Simulation summary

## TiRhCu2 [I4/mmm]
DFT-PBEsol results
DOS within ~0.2 eV of E_F: 0.407 states/eV per atom
Fermi velocity averaged over the Fermi surface: 3.900 10⁵ m/s

## fluorite-type Sn₂Pt [Fm3̄m, no. 225], [110], [001] shear strain component = +2.25%
DFT-PBEsol results
DOS within ~0.2 eV of E_F: 0.349 states/eV per atom
Fermi velocity averaged over the Fermi surface: 8.700 10⁵ m/s
strain energy: 1.086 meV per atom
shear stress component: 0.669 GPa

## B20-type manganese monogermanide, +3% uniaxial deformation along [001], cell otherwise fixed
DFT-r2SCAN results
DOS within ~0.2 eV of E_F: 0.453 states/eV per atom
spin polarisation of the electronic states near the Fermi level: -11.40 %
highest spin moment of any atom: 2.641 μ_B
experiment: MnGe (P213): ordered moment 1.81 μB (for Mn, in a model of a helix of constant moment, at 1.8 K, by neutron diffraction, on a powder)

## Ni₇W [Fm3̄m, no. 225]
DFT-r2SCAN results
DOS within ~0.2 eV of E_F: 0.837 states/eV per atom
spin polarisation of the electronic states near the Fermi level: -44.03 %

## trimanganese silicide (Mn₃Si) [Pm3̄n, no. 223]
r²SCAN+SOC results
remark: doubtful: the run may have ended in a false, metastable or unconverged electronic or spin state
DOS within ~0.2 eV of E_F: 0.760 states/eV per atom
highest spin moment of any atom: 1.776 μ_B
largest absolute orbital contribution to an atom's magnetic moment: 0.016 μ_B
experiment: Mn3Si (DO3, Fm-3m): ordered moment 1.72 μB (for Mn, B site)

## Sn₃Pd₂ [P3̄m1, no. 164]
BEEF-vdW results
DOS within ~0.2 eV of E_F: 0.458 states/eV per atom

## NiTiY₂Si₂ [P4̄m2, no. 115]
DFT-r2SCAN results
DOS within ~0.2 eV of E_F: 0.539 states/eV per atom
spin polarisation of the electronic states near the Fermi level: 8.98 %
highest spin moment of any atom: 0.520 μ_B

## In3Se2S2 [C2/m]
vdW-DF results
DOS within ~0.2 eV of E_F: 0.169 states/eV per atom